Computed values

Al4ScSb4P (#82); DFT (r2SCAN); mean electronic relative permittivity: 10.08; long-wavelength refractive index (mean over directions): 3.175
CuAuRb2Te2 (#12); hybrid DFT (HSE06); theoretical smallest direct gap: 2.356 eV
InSr2NaI2Br4 (#1), at 2 GPa; hybrid DFT (HSE06); theoretical smallest direct gap: 3.945 eV
InGa2AsSb2 (Cm); DFT-PBEsol; energy of formation: -0.14 eV/atom
NiAs-type MgTe (P63/mmc), +1.5% biaxial strain in the (0001) plane; GW (G0W0 from r2SCAN); theoretical smallest direct gap: 2.902 eV; vs expt.: unstrained MgTe (F-43m): band gap = 3.6 eV
PtN2O2 (#166), at 1 GPa; r2SCAN+D3(BJ); volume: 13.1 Å³/atom
Ti2N2O (#139); MS1 (remark: doubtful); mean electron mass: 0.32 m_e
RhCs3F6 (#148); DFT (r2SCAN); elastic constant C11: 44.92 GPa; elastic constant C12: 31.75 GPa; elastic constant C13: 26.95 GPa; elastic constant C33: 44.36 GPa; elastic constant C44: 9.91 GPa
Cd2Be2Se3S (#8); DFT-PBEsol (remark: without LO-TO splitting); top optical phonon: 509 cm-1
In3Ni2RuMg3 (#189); hybrid DFT (HSE06); volume: 17.2 Å³/atom
RbCsH4As2 (#6); DFT (r2SCAN); hole mass (harmonic mean over directions): 0.659 m_e
Sn2Ir3Ti3Li3Si (#44); r2SCAN+D3(BJ)-ATM; energy of formation: -0.84 eV/atom